DFT results

We ran hybrid DFT (HSE06) on Y10Ga3As3 [P-62m] and found that its elastic tensor component C$_{33}$ is 116.1 GPa, its elastic tensor component C$_{44}$ is 44.43 GPa and its Poisson's ratio ν$_H$ in the Hill approximation is 0.206. When tetragonal Ti$_3$IrRh$_2$ [P4/mmm] is calculated with DFT (PBEsol), the elastic tensor component C$_{33}$ is 312.5 GPa, the elastic tensor component C$_{44}$ is 60.50 GPa, the Poisson's ratio ν$_H$ in the Hill approximation is 0.363, the longitudinal sound speed in the polycrystalline material is 5.489 km/s, the transverse sound velocity v$_t$ of the polycrystalline aggregate is 2.544 km/s and the Debye temperature derived from elastic moduli is 350.0 K. When tetragonal Ca$_2$AgGaSe$_4$ [I$\bar{4}$2m] is calculated with DFT (r2SCAN), the elastic tensor component C$_{33}$ is 52.54 GPa, the elastic tensor component C$_{44}$ is 3.34 GPa, the Poisson's ratio ν$_H$ in the Hill approximation is 0.437, the longitudinal sound speed in the polycrystalline material is 3.529 km/s, the transverse sound velocity v$_t$ of the polycrystalline aggregate is 1.178 km/s and the Debye temperature derived from elastic moduli is 128.4 K. We ran DFT (PBEsol) on tetragonal Hf$_3$Zr$_2$CN$_4$ [I4/mmm] and found that its elastic tensor component C$_{33}$ is 594.7 GPa, its elastic tensor component C$_{44}$ is 141.0 GPa, its Poisson's ratio ν$_H$ in the Hill approximation is 0.235, its longitudinal sound speed in the polycrystalline material is 6.735 km/s, its transverse sound velocity v$_t$ of the polycrystalline aggregate is 3.965 km/s and its Debye temperature derived from elastic moduli is 575.7 K. When rhombohedral Hf$_2$Ta$_2$V$_3$C$_7$ [R$\bar{3}$m] is calculated with DFT (PBEsol), the elastic tensor component C$_{33}$ is 535.3 GPa, the elastic tensor component C$_{44}$ is 229.9 GPa and the Poisson's ratio ν$_H$ in the Hill approximation is 0.220. We ran DFT (PBEsol) on TiMo8 [I4/mmm] and found that its elastic tensor component C$_{33}$ is 464.6 GPa, its elastic tensor component C$_{44}$ is 96.39 GPa, its Poisson's ratio ν$_H$ in the Hill approximation is 0.307, its longitudinal sound speed in the polycrystalline material is 6.473 km/s, its transverse sound velocity v$_t$ of the polycrystalline aggregate is 3.418 km/s and its Debye temperature derived from elastic moduli is 458.2 K. When WC-type VN [P$\bar{6}$m2] is calculated with DFT (r2SCAN), the elastic tensor component C$_{33}$ is 966.1 GPa, the elastic tensor component C$_{44}$ is 285.2 GPa, the Poisson's ratio ν$_H$ in the Hill approximation is 0.189, the longitudinal sound speed in the polycrystalline material is 10.72 km/s, the transverse sound velocity v$_t$ of the polycrystalline aggregate is 6.634 km/s and the Debye temperature derived from elastic moduli is 1068 K. Experiment gives VN (Fm-3m) a Poisson's ratio of 0.256 (film, VRH average of measured elastic constants) and a Debye temperature of 420 K (calorimetric). When tetragonal LiAgMoO$_4$ [I$\bar{4}$] is calculated with DFT (PBEsol), the elastic tensor component C$_{33}$ is 60.71 GPa, the elastic tensor component C$_{44}$ is 13.54 GPa, the Poisson's ratio ν$_H$ in the Hill approximation is 0.380, the longitudinal sound speed in the polycrystalline material is 3.512 km/s, the transverse sound velocity v$_t$ of the polycrystalline aggregate is 1.544 km/s and the Debye temperature derived from elastic moduli is 208.5 K. When tetragonal MgZrSb [P4/nmm] is calculated with SOGGA, the elastic tensor component C$_{33}$ is 168.2 GPa, the elastic tensor component C$_{44}$ is 31.78 GPa, the Poisson's ratio ν$_H$ in the Hill approximation is 0.281, the longitudinal sound speed in the polycrystalline material is 4.728 km/s, the transverse sound velocity v$_t$ of the polycrystalline aggregate is 2.610 km/s and the Debye temperature derived from elastic moduli is 306.5 K. We ran hybrid DFT (HSE06) on tetragonal MgTi$_2$Sn [P4/mmm] and found that its elastic tensor component C$_{33}$ is 150.3 GPa, its elastic tensor component C$_{44}$ is 90.90 GPa and its Poisson's ratio ν$_H$ in the Hill approximation is 0.235. We ran DFT (PBEsol) on hexagonal Zr$_3$IrGa$_5$ [P$\bar{6}$2m] and found that its elastic tensor component C$_{33}$ is 228.6 GPa, its elastic tensor component C$_{44}$ is 108.2 GPa, its Poisson's ratio ν$_H$ in the Hill approximation is 0.271, its longitudinal sound speed in the polycrystalline material is 5.228 km/s, its transverse sound velocity v$_t$ of the polycrystalline aggregate is 2.929 km/s and its Debye temperature derived from elastic moduli is 377.6 K. We ran hybrid DFT (HSE06) on rhombohedral Ti$_2$W$_5$ [R$\bar{3}$m] and found that its elastic tensor component C$_{33}$ is 434.0 GPa, its elastic tensor component C$_{44}$ is 95.46 GPa and its Poisson's ratio ν$_H$ in the Hill approximation is 0.341. We ran DFT (PBEsol) on hexagonal TaMoSi [P$\bar{6}$2m] and found that its elastic tensor component C$_{33}$ is 352.7 GPa, its elastic tensor component C$_{44}$ is 153.3 GPa, its Poisson's ratio ν$_H$ in the Hill approximation is 0.277, its longitudinal sound speed in the polycrystalline material is 6.086 km/s, its transverse sound velocity v$_t$ of the polycrystalline aggregate is 3.378 km/s and its Debye temperature derived from elastic moduli is 453.8 K. We ran DFT (PBEsol) on tetragonal Pt$_3$AuZn$_4$ [P4/mmm] and found that its elastic tensor component C$_{33}$ is 208.6 GPa, its elastic tensor component C$_{44}$ is 67.90 GPa, its Poisson's ratio ν$_H$ in the Hill approximation is 0.359, its longitudinal sound speed in the polycrystalline material is 4.125 km/s, its transverse sound velocity v$_t$ of the polycrystalline aggregate is 1.933 km/s and its Debye temperature derived from elastic moduli is 266.9 K. When trigonal Na$_2$TeF$_6$ [P312] is calculated with DFT (PBEsol), the elastic tensor component C$_{33}$ is 27.86 GPa, the elastic tensor component C$_{44}$ is 13.64 GPa, the ω$_{max}$(Γ) of the simulation cell is 501.4 1/cm, the Poisson's ratio ν$_H$ in the Hill approximation is 0.292, the longitudinal sound speed in the polycrystalline material is 3.552 km/s and the transverse sound velocity v$_t$ of the polycrystalline aggregate is 1.924 km/s. When tetragonal CaTi$_2$In$_4$ [I4/mmm] is calculated with DFT (PBEsol), the elastic tensor component C$_{33}$ is 117.9 GPa, the elastic tensor component C$_{44}$ is 48.73 GPa, the ω$_{max}$(Γ) of the simulation cell is 207.7 1/cm, the Poisson's ratio ν$_H$ in the Hill approximation is 0.260, the longitudinal sound speed in the polycrystalline material is 4.527 km/s and the transverse sound velocity v$_t$ of the polycrystalline aggregate is 2.577 km/s.